Computed values

PBE+D3(BJ) gives Bi2TeI [R-3m] (-3.6% biaxial strain in the (0001) plane) a lattice strain Δd/d0 of the (0001) planes of 4.496 %.
PET-OMat-S (machine-learned potential) gives thiospinel NiCo₂S₄ (+1.6% uniaxial deformation along [110]) a cell volume per atom of 14.6 A^3/atom.
DFT (r2SCAN) predicts that InBNP [P3m1] has a DOS near EF (about ±0.2 eV) of 0.184 states/eV per atom and an avg. Fermi velocity vF of 9.997 10⁵ m/s.
SevenNet-l3i5 (machine-learned potential) gives RuIr₂NbO₈ [Cmm2] (+0.5% biaxial strain parallel to (001)) a strain energy of 0.420 meV/atom and an average in-plane normal stress (+ tensile, − compressive) of 1.175 GPa.
DFT-PBEsol gives InAg₇O₄ [C2/m] (+2.25% biaxial (001) strain at constant perpendicular cell length) (remark: doubtful: the average over energy may be far from the value at the Fermi level itself, and can even change the other way) a DOS near EF (about ±0.4 eV) of 0.076 states/eV per atom.
DFT-PBEsol gives Rb₂AgInCl₆ double perovskite (-0.5% biaxial strain parallel to (001)) a calculated band gap Eg of 0.72 eV.
WC predicts that VTaNb₂N₄ [P3m1] (P3m1-type order, 9% pairs of dissimilar atoms) has a DOS near EF (about ±0.4 eV) of 0.179 states/eV per atom.
DFT-PBEsol gives wurtzite LiF (-2% biaxial strain parallel to (0001)) (remark: without LO-TO splitting) an ω_max(Γ) of 560 cm-1. When unstrained LiF (Fm-3m) is measured, the highest zone-centre phonon is 305.2 cm⁻¹.
DFT (r2SCAN) predicts that Sr2Mn2Zn5F18 [P-1] has a maximum local spin moment of 4.620 μB.
MACE-MPA-0 (machine-learned potential) gives GaB₃N₂As₂ [Pmm2] (remark: doubtful: it includes the strain energy of another functional's geometry) an enthalpy of formation of 0.17 eV atom⁻¹.
PET-OMAD-S (machine-learned potential) predicts that Sr₃ZrHfTiO₉ [Amm2] (+1.5% biaxial strain parallel to (100)) has a cell volume per atom of 13.5 A^3/atom.
GW (G0W0 from PBEsol) predicts that AlB₃N₄ [P4̄3m] (+3% uniaxial deformation along [111]) has a calculated band gap Eg of 4.98 eV.
MEAM (force field) predicts that 8H-SiC (+2% biaxial strain parallel to (0001)) has a strain energy of 13.79 meV/atom and an average in-plane normal stress (+ tensile, − compressive) of 10.38 GPa.
DFT-PBEsol gives La₂MnCoSi₂ [P4̄m2] (+1.2% uniaxial deformation along [110]) a lattice parameter a of 4.083 Å, a c of 6.983 Å, a volumetric mass density of 6.388 g/cm3, a nearest-neighbor distance averaged over all atoms of 2.550 Å, a shortest Si–X distance (X in the first shell) of 2.328 Å and a distance from silicon to the furthest atom in its first coordination sphere of 2.328 Å.
MACE-MPA-0 (machine-learned potential) predicts that Al2NP [R3m] (-3% uniaxial strain along [1-100]) has a strain energy of 5.067 meV/atom and a longitudinal stress in uniaxial tension (+) or compression (−) of -3.513 GPa.
WC gives ordered Ge₀.₂Si₀.₈C [R3m] a me* of 0.37 m₀.